L12 Ni3Al: theory against experiment

Cohesive energy
- calculated, r²SCAN: 4.81 eV/atom
- calculated, the RPA on formation and cohesion (on r2SCAN's orbitals): 4.43 eV/atom
- calculated, RPA, on the r2SCAN structure: 4.43 eV/atom
- calculated, PBE: 4.86 eV/atom
- calculated, r2SCAN+rVV10: 5.04 eV/atom
- expt.: 4.62 eV per atom (L1_2)

Debye temperature
- calculated, OFR2: 528 K
- calculated, rVV10: 495 K
- calculated, PBE+D3: 523 K
- calculated, PBE0: 515 K
- calculated, LAK: 505 K
- calculated, vdW-DF-cx: 515 K
- calculated, r²SCAN: 538.5 K
- calculated, PBEsol: 522.1 K
- calculated, HSE06: 501.8 K
- calculated, PBE: 502.1 K
- calculated, optB88-vdW: 490 K
- calculated, revPBE: 491 K
- calculated, LDA: 514 K
- calculated, r2SCAN+D3: 544 K
- expt.: 438 K (from elastic constants, Leibfried method)

Poisson's ratio
- calculated, PET-OMat-S (machine-learned potential): 0.304
- calculated, MS2: 0.274
- calculated, AM05: 0.296
- calculated, r2SCAN+rVV10: 0.285
- calculated, PBE+D3: 0.29
- calculated, PBEsol: 0.297
- calculated, HSE06: 0.291
- calculated, HSE03: 0.297
- calculated, r²SCAN: 0.284
- calculated, RPBE: 0.288
- calculated, LDA: 0.312
- calculated, PBE0: 0.29
- calculated, PBE: 0.295
- calculated, EAM (force field): 0.331
- expt.: 0.308 (γ', polycrystalline average)
- expt.: 0.305 (polycrystal, 298 K)
- expt.: 0.3 (L1_2)

Shear modulus
- calculated, LDA: 95.6 GPa
- calculated, vdW-DF2: 67.7 GPa
- calculated, r2SCAN+D4: 105 GPa
- calculated, BLYP: 71.4 GPa
- calculated, PBE: 85.79 GPa
- calculated, r²SCAN: 102 GPa
- calculated, MACE-MPA-0 (machine-learned potential): 75.22 GPa
- calculated, r2SCAN+D3: 107 GPa
- calculated, r2SCAN0: 66.9 GPa
- calculated, B3LYP: 81.5 GPa
- calculated, PBEsol: 95.92 GPa
- calculated, HSE06: 86.12 GPa
- calculated, PBE0: 90.9 GPa
- calculated, HSE06+D3: 104 GPa
- expt.: 77 GPa (γ', polycrystalline average)
- expt.: 77.3 GPa (L1_2)
- expt.: 77.8 GPa (L1_2)

Young's modulus
- calculated, rev-vdW-DF2: 232 GPa
- calculated, RPBE: 214 GPa
- calculated, LAK: 230 GPa
- calculated, LDA: 251 GPa
- calculated, r2SCANh: 263 GPa
- calculated, HSE06: 223.1 GPa
- calculated, PBE0: 234 GPa
- calculated, r²SCAN: 261 GPa
- calculated, r2SCAN0: 180 GPa
- calculated, PBE+D3: 252 GPa
- calculated, optB86b-vdW: 235 GPa
- calculated, PBEsol: 248.8 GPa
- calculated, BEEF-vdW: 212.9 GPa
- calculated, PBE: 222.2 GPa
- expt.: 201 GPa (γ', polycrystalline average)
- expt.: 200 GPa
- expt.: 203.1 GPa (L1_2)

Lattice constant a
- calculated, RPBE: 3.598 Å
- calculated, HSE06: 3.542 Å
- calculated, r²SCAN: 3.526 Å
- calculated, vdW-DF-cx: 3.529 Å
- calculated, PBE: 3.566 Å
- calculated, B3LYP: 3.575 Å
- calculated, LAK: 3.584 Å
- calculated, PBE0: 3.541 Å
- calculated, optB88-vdW: 3.56 Å
- calculated, AM05: 3.518 Å
- calculated, vdW-DF3-opt2: 3.541 Å
- calculated, optB86b-vdW: 3.542 Å
- calculated, LDA: 3.48 Å
- calculated, PBEsol: 3.519 Å
- expt.: 3.568 Å

Formation energy
- calculated, SevenNet-0 (machine-learned potential): -0.445 eV/atom
- calculated, vdW-DF3-opt2: -0.442 eV/atom
- calculated, revTPSS: -0.429 eV/atom
- calculated, HSEsol: -0.494 eV/atom
- calculated, r2SCAN+D4: -0.431 eV/atom
- calculated, r2SCAN+D3: -0.435 eV/atom
- calculated, r²SCAN: -0.424 eV/atom
- calculated, LDA: -0.473 eV/atom
- calculated, optB86b-vdW: -0.436 eV/atom
- calculated, rVV10: -0.425 eV/atom
- calculated, optB88-vdW: -0.439 eV/atom
- calculated, PBEsol: -0.445 eV/atom
- calculated, BLYP: -0.43 eV/atom
- calculated, PBE0: -0.479 eV/atom
- expt.: -36.6 kcal/mol, or -0.397 eV/atom (formation enthalpy, L1_2)
- expt.: -150.8 kJ/mol, or -0.3907 eV/atom (formation enthalpy, 298 K)
- expt.: -153.1 kJ/mol, or -0.3967 eV/atom (formation enthalpy, cubic, 298 K)
- expt.: -37.5 kcal/mol, or -0.407 eV/atom (formation enthalpy, L1_2)

C44
- calculated, HSE06: 134.4 GPa
- calculated, PBE+D3: 149 GPa
- calculated, AM05: 148 GPa
- calculated, LDA: 152 GPa
- calculated, vdW-DF3-opt2: 133 GPa
- calculated, BEEF-vdW: 125.8 GPa
- calculated, r²SCAN: 153.8 GPa
- calculated, SevenNet-0 (machine-learned potential): 105.4 GPa
- calculated, PBE: 129.5 GPa
- calculated, PBEsol: 146.3 GPa
- calculated, PBE0: 141 GPa
- calculated, RPBE: 124 GPa
- calculated, optB88-vdW: 123 GPa
- calculated, B3LYP: 119 GPa
- expt.: 125.8 GPa (cubic, single crystal)
- expt.: 125 GPa (L1_2, single crystal, 298 K)
- expt.: 124 GPa (single crystal)
- expt.: 120 GPa (γ')

Density
- calculated, r2SCAN+rVV10: 7.76 g/cm³
- calculated, PBE: 7.43 g/cm³
- calculated, r²SCAN: 7.69 g/cm³
- calculated, PBEsol: 7.737 g/cm³
- calculated, revTPSS: 7.77 g/cm³
- calculated, BEEF-vdW: 7.31 g/cm³
- calculated, derived from the RPA on the volume (on r2SCAN's orbitals): 7.42 g/cm³
- expt.: 7.25 g/cm³
- expt.: 7.5 g/cm³
- expt.: 7.41 g/cm³
- expt.: 7.45 g/cm³

Bulk modulus
- calculated, BLYP: 160 GPa
- calculated, B3LYP: 168 GPa
- calculated, PBE0: 186 GPa
- calculated, vdW-DF-cx: 199 GPa
- calculated, r2SCAN0: 192 GPa
- calculated, PET-OMat, Reuss's bound at 300 K, on a structure that the potential relaxed and DFT didn't: 178 GPa
- calculated, PBE+D3: 200 GPa
- calculated, LDA: 222 GPa
- calculated, r²SCAN: 203 GPa
- calculated, EAM (force field): 114.2 GPa
- calculated, r2SCAN+D3: 211 GPa
- calculated, PBE: 180.4 GPa
- calculated, PBEsol: 203.9 GPa
- calculated, HSE06: 181.5 GPa
- expt.: 179 GPa (from single-crystal elastic moduli)
- expt.: 174 GPa